scandium tantalum aluminum nitride Sc3Ta3Al2N2 [Amm2], ε = +3% along [100], all other strain components zero by PBEsol -> electronic DOS in a window of about ±0.2 eV centered on the Fermi energy 0.621 states/eV per atom, energy difference ΔE with respect to the unstrained lattice 10.79 meV/atom, uniaxial stress (+ tensile, − compressive) 7.343 GPa
MoSn2S2Se4 [P-3m1] by rSCAN -> electronic DOS in a window of about ±0.2 eV centered on the Fermi energy 0.207 states/eV per atom
GeScInSe4 [I-4m2], +3% biaxial strain in the (001) plane, other dimensions held by revPBE (remark: doubtful) -> electronic DOS in a window of about ±0.2 eV centered on the Fermi energy 0.304 states/eV per atom
iron oxide FeO [Fm-3m], (001) biaxial strain, ε = +1% by PBE -> electronic DOS in a window of about ±0.2 eV centered on the Fermi energy 0.644 states/eV per atom, ⟨vF⟩ 3.145 10⁵ m/s, spin polarization near the Fermi level -96.18 %, maximum local spin moment 3.578 μB; vs measured: FeO (Fm-3m): ordered moment 4.03 μB (for Fe, for the composition Fe₀.₉₉O, at 8 K, by neutron diffraction, on a powder)
Cd [R-3m] by PBE+D3 -> electronic DOS in a window of about ±0.2 eV centered on the Fermi energy 0.295 states/eV per atom, second-order elastic constant C11 65.77 GPa, second-order elastic constant C12 36.52 GPa, second-order elastic constant C13 27.15 GPa, second-order elastic constant C33 28.46 GPa, second-order elastic constant C44 -2.14 GPa
NbW2Si6 [Fmmm], +1% uniaxial strain along [001] by PBEsol -> electronic DOS in a window of about ±0.2 eV centered on the Fermi energy 0.271 states/eV per atom, energy difference ΔE with respect to the unstrained lattice 1.752 meV/atom, uniaxial stress (+ tensile, − compressive) 4.318 GPa
PbSiGe2 [R3m], -1% axial strain in the [1-100] direction by LAK -> electronic DOS in a window of about ±0.2 eV centered on the Fermi energy 0.099 states/eV per atom
GaGeSbSe4 [I-4m2] by LDA -> electronic DOS in a window of about ±0.2 eV centered on the Fermi energy 0.312 states/eV per atom
iron gallium arsenide Fe2GaAs [P21], (001) biaxial strain, ε = -1% by optB88-vdW -> electronic DOS in a window of about ±0.2 eV centered on the Fermi energy 0.999 states/eV per atom
intermetallic Fe2Pd [I4/mmm], lattice parameters set to Fe2Ni values by r2SCAN -> electronic DOS in a window of about ±0.2 eV centered on the Fermi energy 1.202 states/eV per atom, ⟨vF⟩ 3.350 10⁵ m/s
intermetallic PdAu2Sn [F-43m] by LDA (VWN) -> electronic DOS in a window of about ±0.2 eV centered on the Fermi energy 0.341 states/eV per atom, ⟨vF⟩ 9.089 10⁵ m/s
TiNbGe2Si2 [F222], -1% uniaxial strain along [010] by revPBE -> electronic DOS in a window of about ±0.2 eV centered on the Fermi energy 0.267 states/eV per atom
Al2B3N2P3 [Cm], ε = +3% along [010], all other strain components zero by LDA -> electronic DOS in a window of about ±0.2 eV centered on the Fermi energy 0.121 states/eV per atom, uniaxial stress (+ tensile, − compressive) 9.215 GPa
TaWCu6 [P-6m2] by revPBE -> electronic DOS in a window of about ±0.2 eV centered on the Fermi energy 0.755 states/eV per atom
TlAlBi2 [P4/mmm] by LDA -> electronic DOS in a window of about ±0.2 eV centered on the Fermi energy 0.476 states/eV per atom
indium telluride In2Te3, nanosheet by PBEsol -> electronic DOS in a window of about ±0.2 eV centered on the Fermi energy 0.402 states/eV per atom
SbNbS4 [P-6m2], +2% biaxial strain in the (0001) plane, other dimensions held by MS2 -> electronic DOS in a window of about ±0.2 eV centered on the Fermi energy 0.697 states/eV per atom
intermetallic IrCu6Al [R-3m], (0001) biaxial strain, ε = -2% by LDA -> electronic DOS in a window of about ±0.2 eV centered on the Fermi energy 0.489 states/eV per atom, energy difference ΔE with respect to the unstrained lattice 10.99 meV/atom, avg. in-plane stress (+ = tension) -7.501 GPa
bct In by PBEsol -> electronic DOS in a window of about ±0.2 eV centered on the Fermi energy 0.436 states/eV per atom, ⟨vF⟩ 15.22 10⁵ m/s
Ag4AsF [R-3m], at 2.5 GPa by PW91 -> electronic DOS in a window of about ±0.2 eV centered on the Fermi energy 0.177 states/eV per atom
Sr2Zr2SSe5 [Amm2] by r2SCAN (remark: doubtful) -> electronic DOS in a window of about ±0.2 eV centered on the Fermi energy 0.065 states/eV per atom
NiCu3 [R-3m] by RPBE -> electronic DOS in a window of about ±0.2 eV centered on the Fermi energy 0.530 states/eV per atom, ⟨vF⟩ 5.331 10⁵ m/s
cobalt platinum silicide CoPt2Si6 [I4/mmm], strained +6.75% in shear between [100] and [001] by PBE -> electronic DOS in a window of about ±0.2 eV centered on the Fermi energy 0.181 states/eV per atom, energy difference ΔE with respect to the unstrained lattice 10.80 meV/atom, shearing stress 3.310 GPa
cadmium tin antimonide CdSnSb2 [P3m1] by r2SCAN -> electronic DOS in a window of about ±0.2 eV centered on the Fermi energy 0.217 states/eV per atom